* B32 LiCd, (111) face, 7.6 Å film: BLYP density of states N(E) averaged over approximately EF ± 0.2 eV 0.436 states/eV per atom
* Hg2 In1 (I4/mmm, no. 139), (100) face, 3.7 Å film: PBE+D3 density of states N(E) averaged over approximately EF ± 0.2 eV 0.650 states/eV per atom
* Hf1 Zr1, (11-20)-cut slab, about 8 Å thick, with Al for the outermost Hf: PBEsol density of states N(E) averaged over approximately EF ± 0.2 eV 1.288 states/eV per atom
* Cd1 O1 (Fm-3m, no. 225): optB86b-vdW density of states N(E) averaged over approximately EF ± 0.2 eV 0.045 states/eV per atom
* W, (110)-cut slab, about 11 Å thick, with Ag for the outermost W: WC density of states N(E) averaged over approximately EF ± 0.2 eV 0.668 states/eV per atom
* Ni2 Ta1, (110)-cut slab, about 11 Å thick, with Al for the outermost Ni: LDA density of states N(E) averaged over approximately EF ± 0.2 eV 0.771 states/eV per atom
* Ir1 Mn3, (0001)-cut slab, about 8 Å thick: PBEsol density of states N(E) averaged over approximately EF ± 0.2 eV 1.203 states/eV per atom
* rocksalt HfN, (001) face, 9.0 Å film: PBE density of states N(E) averaged over approximately EF ± 0.2 eV 0.409 states/eV per atom
* Nb2 O6 Pb1 Sr1 (I-42m, no. 121), (100) face, 11.5 Å film: r²SCAN density of states N(E) averaged over approximately EF ± 0.2 eV 0.302 states/eV per atom
* Cu3 Sn1 (P63/mmc, no. 194): LDA density of states N(E) averaged over approximately EF ± 0.2 eV 0.251 states/eV per atom
* CoPd (P63/mmc): PBEsol density of states N(E) averaged over approximately EF ± 0.2 eV 1.021 states/eV per atom, average band velocity magnitude at EF 3.326 10⁵ m/s, spin polarisation near the Fermi level -73.09 %, max. atomic spin moment ms 1.937 μB; vs experimental value: CoPd (alloy, Fm-3m): ordered moment 2 μB (for Co, neutron diffuse scattering)
* C49 HfSi2 (Cmcm, no. 63), (001) face, 5.5 Å film: r²SCAN density of states N(E) averaged over approximately EF ± 0.2 eV 0.414 states/eV per atom